DFT-PBE predicts that MnCoFe5Ni in P4/mmm, No. 123 has a calculated density of 8.093 g/cm^3, an a-axis length of 4.029 angstrom, a unit-cell edge length c of 5.711 angstrom, a mean bond length at the Ni site for 12-fold coordination of 2.598 angstrom and a mean bond length at the Fe site for 12-fold coordination of 2.595 angstrom.
DFT-PBE predicts that HfZrTi2O8 in C222 has an atomic volume of 13.0 Å³/atom.
DFT-PBEsol predicts that GeSc2SeTe3 in Imm2, No. 44 has an a-axis length of 5.715 angstrom, a unit cell dimension b of 5.801 angstrom and a unit-cell edge length c of 11.23 angstrom.
DFT-PBEsol gives the Ti2HfCN2 (010) surface in Imm2, No. 44 (slab thickness = 6.5 Å) a work function of 3.09 eV.
PBE+D3(BJ) gives Sn substituting for Bi in NaBiTe2 in R-3m (1 in 7) (remark: doubtful: the moment doesn't fit the electron count, so bands are partly filled on this k-mesh) a cell spin magnetic moment of 0.750 μ_B and a maximum site-projected spin moment of 0.102 μ_B.
DFT-PBEsol gives the chalcopyrite magnesium germanium arsenide (110) surface (slab thickness = 6.3 Å) an avg. NN distance rNN of 2.448 angstrom, a distance between the top and bottom atomic planes of the slab of 4.972 angstrom and a minimum interatomic distance of 2.319 angstrom.
hybrid DFT (HSE06) gives AlGaNAs in Pmm2, No. 25 a calculated energy band gap of 0.00 eV.
DFT (LDA) predicts that YNi2Pt3 in Cmmm has a calculated energy band gap of 0.00 eV.
PW91 predicts that the VCoNiSi3 (11-20) surface in R3m, No. 160 (slab thickness = 3.8 Å) has a work function of 4.51 eV.
hybrid DFT (HSE06) gives Al6P5As in Pmm2, No. 25 a calculated widest gap in the density of states around EF of 2.098 eV and a calculated highest occupied to lowest unoccupied eigenvalue gap of 2.098 eV.
DFT-PBEsol gives ordered Ta0.75Nb0.25P in C2, No. 5 a formation energy per atom of -1.05 eV atom⁻¹.
DFT (LDA) predicts that B2 KCl in Pm-3m (remark: doubtful: it includes the strain energy of another functional's geometry) has a formation energy per atom of -2.08 eV atom⁻¹. In the lab, KCl (Fm-3m) shows a formation enthalpy of -2.262 eV/atom (298 K).
PBE+D3(BJ) gives scandium on the tungsten site (next to 6 Se) in ordered W0.5Mo0.5S0.75Se1.25 in P3m1, No. 156 (site fraction 1/6) (remark: doubtful) a cell spin magnetic moment of 0.318 μ_B and a maximum site-projected spin moment of 0.061 μ_B.
DFT-PBEsol predicts that the (10-10) surface of wurtzite ZnO in P63mc (8.5 Å film) has an electron affinity χ of 4.91 eV. Measurements on the (10-10) surface of ZnO (P63mc) find an electron affinity of 4.6 eV (single crystal, (10-10) face, sputtered and annealed, extrapolated to time zero after annealing, ARUPS).
PET-OMat-S (machine-learned potential) predicts that a neutral W-on-Ge antisite in WMoGeSi3 in P4mm (24-atom cell, from the pure elements) has an energy of formation of 1.85 eV.
DFT (r2SCAN) gives boron on the nitrogen site in ZrMoN2 in P-6m2, No. 187 (site fraction 1/18) an energy of substitution of 0.99 eV.
PBE+D3 predicts that a sheet of brucite MgH2O2 in P-3m1 (2 layers) has a VBM depth below vacuum of 4.55 eV.
DFT (r2SCAN) gives a neutral Al-on-Cu antisite in PtCuAl4 in I422 (24-atom cell) a mean radial shift ⟨Δr⟩ of the defect's first neighbours (negative if inward) of 0.069 angstrom and a maximum change in position of a host atom of 0.112 angstrom.
revPBE predicts that praseodymium (Pr) in Fm-3m, No. 225 has a mean density of states in a window of roughly ±0.2 eV centred on EF of 6.014 states/eV per atom, a Fermi-surface average of vF of 1.511 10⁵ m/s, a DOS spin polarization near EF of 67.83 % and a maximum site-projected spin moment of 1.745 μ_B. In the lab, Pr (α-dcph, P63/mmc) shows an ordered moment of 0.36 μB (for Pr).
DFT (r2SCAN) gives Ti5ZrN6 in P-3m1, No. 164 an a-axis length of 3.041 angstrom and a unit-cell edge length c of 14.91 angstrom.
PBE0@PBE predicts that the (010) surface of LiGaS2 in Pna21 (15.8 Å film) has an electron affinity χ of 2.71 eV.
DFT-PBE predicts that a neutral germanium vacancy (site 7 of 7) in Ge7C in P3m1, No. 156 (supercell of 32 atoms, under carbon-rich conditions) (remark: doubtful: it includes the strain energy of another functional's geometry) has an energy of formation of 1.57 eV.
DFT-PBE predicts that SrCaIr3O8 in R3m, No. 160 (remark: doubtful: it includes the strain energy of another functional's geometry) has a formation energy per atom of -1.53 eV atom⁻¹.
PBE+D3(BJ) predicts that indium on the niobium site (site 1 of 4) in NbSSe in P3m1, No. 156 (8.33% In doping) (remark: doubtful) has a mean density of states in a window of roughly ±0.4 eV centred on EF of 0.665 states/eV per atom.
PET-OMat-S (machine-learned potential) predicts that the neutral lithium interstitial in rock-salt rubidium bromide in Fm-3m, No. 225 (supercell of 32 atoms, under bromine-rich conditions) has an energy of formation of 0.30 eV.
DFT (LDA) gives B20 MnSi in P213 a mean density of states in a window of roughly ±0.4 eV centred on EF of 0.919 states/eV per atom, a DOS spin polarization near EF of -9.90 % and a maximum site-projected spin moment of 0.715 μ_B. Experiment gives it an ordered moment of 0.4 μB (cubic B20, for Mn, 0 K).
hybrid DFT (HSE06) gives a neutral Y interstitial in A-type Y2O3 in P-3m1 (30-atom cell) (remark: doubtful) a cell spin magnetic moment of 0.000 μ_B and a maximum site-projected spin moment of 0.000 μ_B.
WC gives the neutral hydrogen interstitial in alpha-rhodium sesquioxide (supercell of 40 atoms, under oxygen-rich conditions) (remark: doubtful: it includes the strain energy of another functional's geometry) an energy of formation of 0.75 eV.
DFT (r2SCAN) predicts that the Sn2PbSi (11-20) surface in R3m, No. 160 (slab thickness = 6.7 Å) has a surface energy of 0.69 J m⁻².
DFT-PBEsol gives the (010) surface of lithium metaborate (LiBO2) in P2_1/c, No. 14 (slab thickness = 6.6 Å) a surface energy of 0.61 J m⁻².
DFT-PBEsol predicts that a neutral As vacancy in In3As2Sb in I-4m2 (30-atom cell) has a mean radial shift ⟨Δr⟩ of the defect's first neighbours (negative if inward) of -0.281 angstrom and a maximum change in position of a host atom of 0.588 angstrom.
HSE06@PBE predicts that the neutral niobium self-interstitial in LaYNb2O8 in C2, No. 5 (24-atom simulation cell) has a calculated widest gap in the density of states around EF of 3.266 eV, a calculated highest occupied to lowest unoccupied eigenvalue gap of 1.082 eV, a cell spin magnetic moment of 1 μ_B and a maximum site-projected spin moment of 0.323 μ_B.